Calculated properties

| Formula | Space group | Functional | Remark | Result | experimental value |
|---|---|---|---|---|---|
| KRbS | P4_2/mmc | r2SCAN | - | orientationally averaged effective hole mass (harmonic average) 2.676 m_e | - |
| SrLa2SnO6 | R3 | r2SCAN | - | orientationally averaged effective hole mass (harmonic average) 1.637 m_e | - |
| Cs2Au2HfSe3S | P1 | r2SCAN | doubtful | orientationally averaged effective hole mass (harmonic average) 0.678 m_e | - |
| SrCaZnTeO6 | Cm | HLE16 | doubtful | orientationally averaged effective hole mass (harmonic average) 2.317 m_e | - |
| TlSrSCl | R3m | LDA | - | orientationally averaged effective hole mass (harmonic average) 0.571 m_e | - |
| In3GaGe4O14 | R-3m | PBEsol | - | orientationally averaged effective hole mass (harmonic average) 2.191 m_e; shear modulus (VRH average) 83.49 GPa; modulus of elasticity (Hill average) 221.6 GPa; highest phonon frequency at q = 0 for the cell used in the calculation 806.4 1/cm; ν_VRH 0.327; polycrystalline longitudinal elastic wave velocity vl 6.926 km/s | - |
| Y2Si2CN6 | Immm | r2SCAN | - | orientationally averaged effective hole mass (harmonic average) 0.747 m_e; highest phonon frequency at q = 0 for the cell used in the calculation 2099 1/cm | - |
| ordered CdS0.8Se0.2 | I-4 | mBJ | - | orientationally averaged effective hole mass (harmonic average) 0.512 m_e | - |
| C2INO | P-1 | LDA | doubtful | orientationally averaged effective hole mass (harmonic average) 1.740 m_e | - |
| TiO3 | Cmcm | MVS | doubtful | orientationally averaged effective hole mass (harmonic average) 3.391 m_e | - |
| Pb2Sn2Te3Se | Cm | GLLB-SC | doubtful | orientationally averaged effective hole mass (harmonic average) 0.104 m_e | - |
| Cu2ZnI4 | P-42m | r2SCAN | - | orientationally averaged effective hole mass (harmonic average) 0.690 m_e | - |
| Mg2AgAlS4 | I-42m | r2SCAN+D3(BJ) | - | orientationally averaged effective hole mass (harmonic average) 1.731 m_e | - |
| HfTi2Pt4Sb4 | I-42m | BEEF-vdW | doubtful | orientationally averaged effective hole mass (harmonic average) 0.737 m_e | - |
| ZnAl2Se2S2 | P2 | r2SCAN | doubtful | orientationally averaged effective hole mass (harmonic average) 0.849 m_e | - |
| MgCdZnSe3 | Imm2 | PBEsol | - | orientationally averaged effective hole mass (harmonic average) 0.299 m_e; shear modulus (VRH average) 18.20 GPa; modulus of elasticity (Hill average) 49.09 GPa; ν_VRH 0.349; polycrystalline longitudinal elastic wave velocity vl 4.051 km/s | - |
| CsYIn2Cl6 | R3 | HSE06 | - | orientationally averaged effective hole mass (harmonic average) 1.589 m_e; elastic modulus C11 16.62 GPa; elastic modulus C12 14.82 GPa; elastic modulus C13 8.00 GPa; elastic modulus C33 11.46 GPa; elastic modulus C44 4.00 GPa | - |
| Mg4SSe2Te | P-4m2 | r2SCAN+rVV10 | - | orientationally averaged effective hole mass (harmonic average) 0.692 m_e | - |
| Cs2WO2S2 | C2/c | PBEsol | doubtful | orientationally averaged effective hole mass (harmonic average) 2.655 m_e | - |
| SrY2O4 | Fd-3m | PBEsol | - | orientationally averaged effective hole mass (harmonic average) 1.479 m_e; shear modulus (VRH average) 41.10 GPa; modulus of elasticity (Hill average) 110.3 GPa; elastic modulus C11 150.6 GPa; elastic modulus C12 99.55 GPa | SrY2O4 (Pnma): shear modulus 64 GPa (polycrystal, 99% dense, ultrasonic pulse-echo); SrY2O4 (orthorhombic, Pnma): Young's modulus 162 GPa |
| GeHfO3 | P2_1/m | LDA | - | orientationally averaged effective hole mass (harmonic average) 1.469 m_e | - |
| Ga2GeTe | I-42d | LDA | - | orientationally averaged effective hole mass (harmonic average) 0.054 m_e | - |
| ZnCdInPN4 | Pc | r2SCAN | - | orientationally averaged effective hole mass (harmonic average) 1.018 m_e; highest phonon frequency at q = 0 for the cell used in the calculation 895.6 1/cm; E_mix (ref. Zn2InPN4 and Cd2InPN4, both Pmn21) 8.930 meV per atom | - |
| ZnCd3SSeTe2 | Cm | r2SCAN | - | orientationally averaged effective hole mass (harmonic average) 0.247 m_e; highest phonon frequency at q = 0 for the cell used in the calculation 268.1 1/cm; E_mix (ref. Cd4SSeTe2 and Zn4SSeTe2, both I-42m) 3.759 meV per atom | - |